compound & space group & case & theory & remark & result & lab value \\
\hline
Au$_{2}$ZnO$_{4}$ (gold zinc oxide) & I4$_{1}$/a, No. 88 & - & MACE-MPA-0 (machine-learned potential) & - & heat of formation -0.5 eV per atom & - \\
CrPdP & P-62m & spins 120° order & LDA & - & net spin moment 0.0 μ_B/atom & - \\
intermetallic TaNb$_{4}$W$_{5}$ & P4/mmm, No. 123 & - & PET-MAD-S 1.6 (machine-learned potential) & without LO-TO splitting & highest phonon wavenumber at q = 0 (without LO–TO splitting) 226 cm^-1 & - \\
intermetallic NiCuAl & Imma, No. 74 & external pressure of 4.5 GPa & HSE06 & doubtful: the k-mesh, or the interpolation on it, may be too coarse & DOS near E$_{F}$ (about ±0.2 eV) 0.375 states/eV per atom & - \\
Pb$_{3}$SnS$_{2}$Se$_{2}$ & Pmm2, No. 25 & - & r2SCAN & - & average volume per atom 28 A^3/atom & - \\
Al$_{9}$In$_{3}$N$_{2}$ (aluminum indium nitride) & P$\bar{3}$m1, No. 164 & at the lattice parameters of Sc$_{9}$In$_{3}$N$_{2}$ & WC & - & DOS near E$_{F}$ (about ±0.4 eV) 0.372 states/eV per atom & - \\
Ti3Al & P63/mmc & +2.4% biaxial strain in the (10-10) plane, other dimensions held & HSE06 & - & strain-induced change in total energy 16.25 meV atom⁻¹; mean in-plane stress σ$_{∥}$ (positive = tensile) 6.332 GPa & - \\
FePt2Ni & P2/m & - & SevenNet-l3i5 (machine-learned potential) & - & frequency of the lowest Γ-point optical mode (negative values denote imaginary frequencies) -33.96 cm^-1 & - \\
C$_{3}$H$_{5}$As$_{3}$O$_{8}$ & Cmc2$_{1}$, No. 36 & - & HSE06+D3(BJ) & - & average volume per atom 11 A^3/atom & - \\
ZnIn$_{2}$GeN$_{4}$ & I$\bar{4}$2m, No. 121 & - & MACE-MPA-0+D3(BJ) (machine-learned potential) & - & Hill shear modulus 53.21 GPa; Young's modulus (Voigt–Reuss–Hill average) 140.4 GPa; single-crystal elastic constant C11 171.7 GPa; single-crystal elastic constant C12 107.3 GPa; single-crystal elastic constant C13 110.6 GPa; single-crystal elastic constant C33 164.1 GPa & - \\
Sc$_{2}$NbSbO$_{8}$ & Cmmm, No. 65 & - & mTASK & - & average electron effective mass 0.92 m_0 & - \\
Cs2Hg2Br2I3Cl & Pm & -0.8% uniaxial strain along [001] & PBEsol & - & average electron effective mass 0.59 m_0 & - \\
V$_{4}$TiC$_{5}$ (vanadium titanium carbide) & R$\bar{3}$m, No. 166 & +1% isotropic strain within the (0001) plane & HSE06 & - & computed energy band gap 0.0 eV & - \\
La4Ti3O12 & R-3 & +1.6% biaxial strain in the (0001) plane, other dimensions held & GW (G₀W₀@HSE06) & - & computed min. direct gap 4.901 eV & unstrained La4Ti3O12 (R-3): band gap 3.9 eV (powder, diffuse reflectance) \\
intermetallic HfPd & P4/nmm, No. 129 & - & MS-PBEl & - & computed energy band gap 0.0 eV & - \\
intermetallic Li$_{2}$RhGa & F$\bar{4}$3m, No. 216 & +1.2% isotropic strain within the (001) plane & HSE06 & - & DOS near E$_{F}$ (about ±0.2 eV) 0.268 states/eV per atom; Fermi velocity averaged over the Fermi surface 9.540 10⁵ m/s; strain-induced change in total energy -0.096 meV atom⁻¹; mean in-plane stress σ$_{∥}$ (positive = tensile) 0.601 GPa & - \\
intermetallic Hf$_{4}$Fe$_{3}$Pt & Pmmm, No. 47 & in the ferromagnetic phase & r2SCAN & - & DOS near E$_{F}$ (about ±0.4 eV) 0.614 states/eV per atom; spin polarization around the Fermi energy 9.16 %; max. atomic spin moment m$_{s}$ 1.448 Bohr magnetons & - \\
bismuth oxytelluride & I4/mmm, No. 139 & +1.6% isotropic strain within the (100) plane & PET-OMAD-S (machine-learned potential) & - & strain-induced change in total energy 3.559 meV atom⁻¹; mean in-plane stress σ$_{∥}$ (positive = tensile) 1.600 GPa & - \\
Rb$_{2}$MoF$_{6}$ (rubidium molybdenum fluoride) & P$\bar{3}$m1, No. 164 & at the lattice parameters of Cs$_{2}$MoF$_{6}$ & HSE06 & doubtful: the cells may be in different spin or electronic states, so their differences needn't come from the stated change & max. atomic spin moment m$_{s}$ 1.741 Bohr magnetons & - \\
DySH & P$\bar{6}$m2, No. 187 & - & PBEsol & - & calculated density 7.525 g/cc; average nearest-neighbor distance 2.356 angstrom; unit-cell parameter a 3.690 angstrom; c-axis length 3.660 angstrom; mean Dy-site bond distance (CN = 3) 2.130 angstrom & - \\
MgMnSe$_{2}$ (magnesium manganese selenide) & P$\bar{4}$m2, No. 115 & +2% isotropic strain within the (001) plane & HSE12 & - & computed energy band gap 2.8 eV & - \\
intermetallic Ni$_{4}$AuIn & C2/m, No. 12 & - & MACE-MPA-0 (machine-learned potential) & - & compression modulus 137 GPa & - \\
intermetallic WNi$_{8}$ & I4/mmm, No. 139 & - & r2SCAN & - & single-crystal elastic constant C33 321.1 GPa; single-crystal elastic constant C44 145.1 GPa; ν$_{H}$ 0.323; v$_{L}$ (polycrystal) 5.835 km/s; aggregate shear-wave velocity V$_{S}$ 2.984 km/s; elastic Debye temperature θ$_{D}$ 448.4 K & - \\
intermetallic BaZnPb$_{2}$ & I4/mmm, No. 139 & uniaxial strain ∥ [110]: +1.5% & HSE06 & - & computed energy band gap 0.0 eV & - \\
Au3Ni4In2 & C2/m & -2% biaxial strain in the (001) plane & r2SCAN & - & average volume per atom 15 A^3/atom & - \\
intermetallic BaCoSn$_{3}$ & I4mm, No. 107 & - & SevenNet-l3i5 (machine-learned potential) & - & compression modulus 59 GPa & - \\
AuNiP (gold nickel phosphide) & P4/nmm, No. 129 & - & r2SCAN & without LO-TO splitting & highest phonon wavenumber at q = 0 (without LO–TO splitting) 342 cm^-1 & - \\
intermetallic LaCoRhPt$_{3}$ & Imma, No. 74 & - & r2SCAN & not the ground state & average volume per atom 18 A^3/atom & - \\
Ga$_{2}$AlB$_{2}$N$_{5}$ & Imm2, No. 44 & +1.8% shear deformation between [010] and [001] & LDA & doubtful & hole effective mass m$_{h}$* harmonically averaged over directions 0.796 m_0 & - \\
rock salt erbium phosphide & - & +1.2% isotropic strain within the (110) plane & PET-OMat-S (machine-learned potential) & not the ground state & strain-induced change in total energy 3.480 meV atom⁻¹; mean in-plane stress σ$_{∥}$ (positive = tensile) 2.080 GPa & - \\
RuRh & P-3m1 & +1% uniaxial strain along [11-20] & optB88-vdW & - & computed energy band gap 0.0 eV & - \\
cesium lead triiodide & Cmcm, No. 63 & - & MACE-MPA-0 (machine-learned potential) & - & average volume per atom 49 A^3/atom & CsPbI3 (Pnma): volume 44.39 Å³/atom (293 K, diffraction) \\